| crystal | space group | case | experiment | theory | remark | result |
|---|---|---|---|---|---|---|
| orthorhombic GeSiO<sub>4</sub> | Cmmm, #65 | (1 0 0) surface plane, t<sub>film</sub> = 12.3 Å | - | DFT-PBE | - | conduction band minimum below the vacuum level 5.42 eV |
| monoclinic indium gallium aluminum arsenide (InGa<sub>3</sub>AlAs<sub>5</sub>) | Cm, #8 | (0 1 0) surface plane, t<sub>film</sub> = 8.3 Å | - | DFT-PBE | - | conduction band minimum below the vacuum level 3.91 eV |
| CaF2-type CoSi<sub>2</sub> | - | - | formation enthalpy -24.6 kcal/mol (298 K) | DFT-PBE | doubtful: it includes the strain energy of another functional's geometry | formation enthalpy -0.45 eV atom⁻¹ |
| tetragonal ZrNbCN | P4/mmm, #123 | (1 1 0) surface plane, t<sub>film</sub> = 9.0 Å | - | DFT-PBE | - | DOS within ~0.2 eV of E<sub>F</sub> 0.408 states/eV per atom |
| cubic zirconium cobalt silicide (Zr<sub>4</sub>Co<sub>7</sub>Si<sub>6</sub>) | Im-3m, #229 | - | - | DFT-r2SCAN | - | DOS within ~0.4 eV of E<sub>F</sub> 0.343 states/eV per atom |
| tetragonal sodium lithium cadmium bromide (Na<sub>4</sub>Li<sub>2</sub>CdBr<sub>8</sub>) | I4/mmm, #139 | - | - | DFT-PBEsol | doubtful: the cell and its end members may not have kept one structure | ΔE<sub>mix</sub> vs. Fm-3m Na<sub>6</sub>CdBr<sub>8</sub> and Fm-3m Li<sub>6</sub>CdBr<sub>8</sub> 19.09 meV/atom |
| trigonal AgAuCuSn intermetallic | P3m1, #156 | (11-20) surface plane, t<sub>film</sub> = 6.3 Å | - | DFT-PBEsol | - | WF 4.41 eV |
| K2TaNbO6 | P4/mmm | neutral O vacancy (next to 2 Ta), 30-atom cell | - | DFT (LDA) | doubtful | total magnetic moment per cell 0.269 μ_B; maximum atom-resolved spin moment 0.028 μ_B |
| orthorhombic niobium tungsten oxide (NbW<sub>2</sub>O<sub>8</sub>) | Amm2, #38 | - | - | DFT-PBE | - | V/N 11.9 A^3/atom |
| monoclinic Ca<sub>4</sub>CTeI<sub>2</sub> | C2/m, #12 | - | - | DFT-PBE | - | bulk elastic modulus 27 GPa |
| rhombohedral Ge<sub>3</sub>Si<sub>5</sub> | R3m, #160 | neutral V<sub>Ge</sub> defect (site 1 of 3), supercell of 32 atoms, under germanium-rich conditions | - | SevenNet-l3i5 (machine-learned potential) | - | E<sub>form</sub> 2.05 eV |
| rhombohedral Cd<sub>5</sub>SeTe<sub>4</sub> | R3m, #160 | Sb<sub>Te</sub> defect (site 4 of 4), Sb doping level: 8.33% | - | DFT-PBE | doubtful: the moment doesn't fit the electron count, so bands are partly filled on this k-mesh | total magnetic moment per cell 0.554 μ_B; maximum atom-resolved spin moment 0.083 μ_B |
| NaTl-type LiCd | Fd-3m | (111) surface, 7.6 Å film | - | LDA (VWN) | doubtful: it includes the strain energy of another functional's geometry | surface energy σ 1.31 J/m2 |
| hexagonal lead telluride (PbTe) | P6<sub>3</sub>/mmc, #194 | - | PbTe (Fm-3m): volume 33.90 Å³/atom (diffraction) | PET-OMAD-S (machine-learned potential) | - | V/N 34.0 A^3/atom |
| diamond cubic Si | Fd-3m, #227 | (1 1 0) surface plane, film thickness: 3.8 Å, termination: H | bulk Si (diamond structure, Fd-3m): band gap 1.12 eV | HSE06@PBE | - | theoretical electronic band gap 2.87 eV |
| W2MoS3Se3 | Cm | - | - | DFT-PBEsol | doubtful: it includes the strain energy of another functional's geometry | formation enthalpy -0.78 eV atom⁻¹ |
| δ-TiH<sub>2</sub> | - | N<sub>H</sub> defect, on 1 of 16 sublattice sites | - | DFT-PBE | - | unit-cell parameter a 4.477 Å; mean dopant–neighbour distance over the 4 closest atoms 1.919 Å; relative change in volume per atom 3.752 % |
| cubic WAl<sub>12</sub> intermetallic | Im-3, #204 | Ta<sub>W</sub> defect, on 1 of 4 sublattice sites | - | AM05 | - | DOS within ~0.4 eV of E<sub>F</sub> 0.370 states/eV per atom |
| monoclinic hafnium titanium silicide (HfTiSi<sub>4</sub>) | P2/c, #13 | neutral Ti<sub>Hf</sub> defect, 24-atom simulation cell | - | r2SCAN+rVV10 | - | DOS within ~0.4 eV of E<sub>F</sub> 0.321 states/eV per atom |
| rhombohedral InGaBi<sub>2</sub> intermetallic | R-3m, #166 | - | - | PW91 | doubtful: it includes the strain energy of another functional's geometry | formation enthalpy 0.09 eV atom⁻¹ |
| tetragonal CoRhAl<sub>2</sub> intermetallic | P4/mmm, #123 | (1 1 0) surface plane, t<sub>film</sub> = 4.2 Å | - | DFT-PBE | - | theoretical electronic band gap 0.00 eV |
| Li6Hf2O7 | C2/c | Y substituting for Hf, 1 in 4 | - | DFT-PBE | - | unit-cell parameter a 10.50 Å; cell length b 6.001 Å; c-axis length 10.36 Å; mean dopant–neighbour distance over the 6 closest atoms 2.246 Å; relative change in volume per atom 2.815 % |
| monoclinic Pt<sub>4</sub>GeSi<sub>3</sub> | Pm, #6 | Sb<sub>Si</sub> defect (site 2 of 3), on 1 of 12 sublattice sites | - | DFT (LDA) | - | DOS within ~0.4 eV of E<sub>F</sub> 0.287 states/eV per atom |
| tetragonal lead tin oxide (PbSnO<sub>2</sub>) | P4/nmm, #129 | - | - | PBE+D3(BJ) | - | unit-cell parameter a 3.926 Å; c-axis length 9.840 Å |
| orthorhombic SiO<sub>2</sub> | Pna2<sub>1</sub>, #33 | (1 0 0) surface plane, t<sub>film</sub> = 10.2 Å | bulk SiO2 (P42/mnm): optical gap 8.75 eV (single crystal, 290 K, optical absorption threshold) | HSE06@PBE | - | theoretical minimum vertical band gap 4.246 eV |
| rhombohedral Mg<sub>5</sub>S<sub>4</sub>Te | R-3m, #166 | (11-20) surface plane, t<sub>film</sub> = 5.7 Å | - | DFT-PBEsol | - | surface energy σ 0.94 J/m2 |
| cubic Au | Fm-3m, #225 | - | Poisson's ratio 0.42, longitudinal speed of sound 3.2 km/s, transverse speed of sound 1200 m/s (293 K, hard drawn), Debye temperature 175 K (Bloch-Grüneisen fit to resistivity) | DFT-PBE | - | ν<sub>H</sub> 0.436; v<sub>L</sub> (polycrystal) 3.010 km/s; S-wave velocity of the polycrystalline material 1.010 km/s; Debye temperature Θ<sub>D</sub> from the average sound velocity 130.7 K |
| chalcopyrite GaCuSe<sub>2</sub> | - | - | formation enthalpy -316.6 kJ/mol | DFT-r2SCAN | doubtful: it includes the strain energy of another functional's geometry | formation enthalpy -0.57 eV atom⁻¹ |
| tetragonal WGeSi | I4mm, #107 | (1 0 0) surface plane, t<sub>film</sub> = 4.9 Å | - | revPBE | doubtful: it includes the strain energy of another functional's geometry | surface energy σ 1.96 J/m2 |
| InGaS2 | P-3m1 | sheet, 2 layers | - | HSE06@PBE | - | ionization potential 6.36 eV |
| orthorhombic scandium indium gallium nitride (Sc<sub>6</sub>InGaN<sub>8</sub>) | Immm, #71 | - | - | DFT (LDA) | - | formation enthalpy -1.71 eV atom⁻¹ |
| MoSSe | P-6m2 | neutral S-on-Mo antisite (next to 6 Se), 24-atom cell | - | PBE0 | doubtful | total magnetic moment per cell 0.500 μ_B; maximum atom-resolved spin moment 0.442 μ_B |